First-principles data

crystal  space group  case  functional  volume [A^3/atom]  measured
AlB7N8  Imm2  -  PET-MAD-S 1.6+D3(BJ) (machine-learned potential)  9.8  -
Co1 Ni5 O6  P-3m1, #164  biaxially strained by -1.2% in the (0001) plane  PBEsol  8.7  -
L12 AgAu3  Pm-3m, #221  -  PBE+SOC  17.7  -
PbSnO2Se  P4/mmm  -  LDA  17.5  -
Al1 N3 Sc1 Y1  P3m1, #156  biaxially strained by +1.5% in the (0001) plane  MACE-MPA-0 (machine-learned potential)  11.8  -
Cl1 Cs1 O3  R3m, #160  biaxially strained by -0.75% in the (11-20) plane  PBE+D3(BJ)  20.4  unstrained Cl1 Cs1 O3 (R3m): volume = 19.67 Å³/atom (298 K, diffraction)
Pt1 S4 Ti1  P2/m, #10  -  PBE+D3(BJ)  18.2  -
BaCuZrO4  I4mm  at 8 GPa  MACE-MPA-0 (machine-learned potential)  13.3  -